Simulation summary

When KRb2VO4 [I-42m] (at 2.5 GPa) is calculated with DD-r2SCANH, the computed E_gap is 7.4 eV. When PtAg₃ [No. 221] (uniaxially strained by +1% along [001]) is calculated with PBEsol, the computed E_gap is 0.0 eV. When SrBe₂P₂ [No. 164] is calculated with HSEsol, the computed E_gap is 1.2 eV. We ran HSE06 on Al₄P₃Sb [No. 25] and found that its computed E_gap is 1.1 eV. When TiTaPtAl₃ [No. 38] is calculated with r2SCAN+D3(BJ)-ATM, the computed E_gap is 0.0 eV. We ran GW (G0W0@r2SCAN) on half-Heusler TiRhSb [No. 216] and found that its computed E_gap is 1.2 eV. When Ca₃Zr₂TiN₆ [No. 12] is calculated with AM05, the computed E_gap is 0.2 eV. We ran optPBE-vdW on CuSnAs₂ [No. 122] and found that its computed E_gap is 0.0 eV. We ran PBEsol on AgInSTe [No. 9] and found that its computed E_gap is 0.2 eV. When 1T-palladium ditelluride (uniaxially strained by -2% along [112̄0]) is calculated with LDA+SOC, the computed E_gap is 0.0 eV. When unstrained PdTe2 (C6, P-3m1) is measured, the band gap is 0 eV (a metal, no gap). When TaRuRh2 [P4/mmm] is calculated with HISS, the computed E_gap is 0.0 eV. We ran rev-vdW-DF2 on Al₄BP₅ [No. 160] and found that its computed E_gap is 1.1 eV. When gold(III) phosphate [No. 82] (lattice fixed to that of AuAsO₄) is calculated with r2SCANh, the computed E_gap is 2.5 eV. When HfOsCoGa [No. 216] (lattice fixed to that of HfFeCoGa) is calculated with revTPSS, the computed E_gap is 0.0 eV. When TiP-type zirconium monoarsenide (P = 10 GPa) is calculated with optPBE-vdW, the computed E_gap is 0.0 eV. Experiment gives ZrAs (P63/mmc) at ambient pressure a band gap of 0 eV (metallic, no gap). We ran HSE06+D3(BJ) on SbAsTe₂Se [No. 8] and found that its computed E_gap is 0.6 eV. When LiNa₃I₄ [No. 121] is calculated with DD-RSH-CAM, the computed E_gap is 6.6 eV. When tetragonal silver thiogallate is calculated with r2SCAN0+SOC, the computed E_gap is 3.2 eV. When it is measured, the band gap is 2.7 eV (77 K, photoluminescence excitation). When nickel carbodiimide [No. 166] (under biaxial strain of -4.5% in the (0001) plane) is calculated with evGW0@r2SCAN, the computed E_gap is 3.1 eV. When K₄H₂ClBr [No. 10] (P = 2 GPa) is calculated with r2SCAN, the computed E_gap is 4.4 eV. We ran HSE06 on InAl4N3As2 [R3m] (on the lattice of InGa4N3As2) and found that its computed E_gap is 0.0 eV. We ran r2SCAN+D3(BJ) on phosphorus [No. 10] (uniaxially strained by +0.5% along [010]) (remark: doubtful: the gap is so narrow that the bands may be crossed or inverted) and found that its computed E_gap is 0.1 eV. In the lab, unstrained P (black phosphorus, Cmce) shows a band gap of 0.3 eV (direct). We ran HLE17 on Al₃As₂Sb [No. 44] and found that its computed E_gap is 1.7 eV. When magnesium metagermanate [No. 155] (lattice fixed to that of MgSiO₃) is calculated with MS0, the computed E_gap is 4.7 eV. Experimentally, unstrained MgGeO3 (Pbca) has an optical gap of 5.68 eV (polycrystal, 295 K, diffuse reflectance). When Sr₄SbPBr₂ [No. 119] is calculated with DD-PBE0, the computed E_gap is 2.1 eV. When YNiHgGe₂ [No. 119] is calculated with r2SCAN-L, the computed E_gap is 0.0 eV. When SrCa3Sn2O8 [Pm] is calculated with HSE06, the computed E_gap is 4.5 eV. We ran B1WC on MoCl₆ [No. 148] (P = 8 GPa) and found that its computed E_gap is 1.4 eV. When half-Heusler sodium zinc antimonide is calculated with r2SCAN+D3(BJ), the computed E_gap is 0.6 eV. When KRhS₂ [No. 166] (lattice fixed to that of AgRhS₂) is calculated with HSE06, the computed E_gap is 0.9 eV. We ran PBEsol on Pt₄Se₃S [No. 121] (remark: doubtful: the gap is so narrow that the bands may be crossed or inverted) and found that its computed E_gap is 0.1 eV. We ran HSE06+D3(BJ) on HfPt₂S₆ [No. 12] and found that its computed E_gap is 1.8 eV.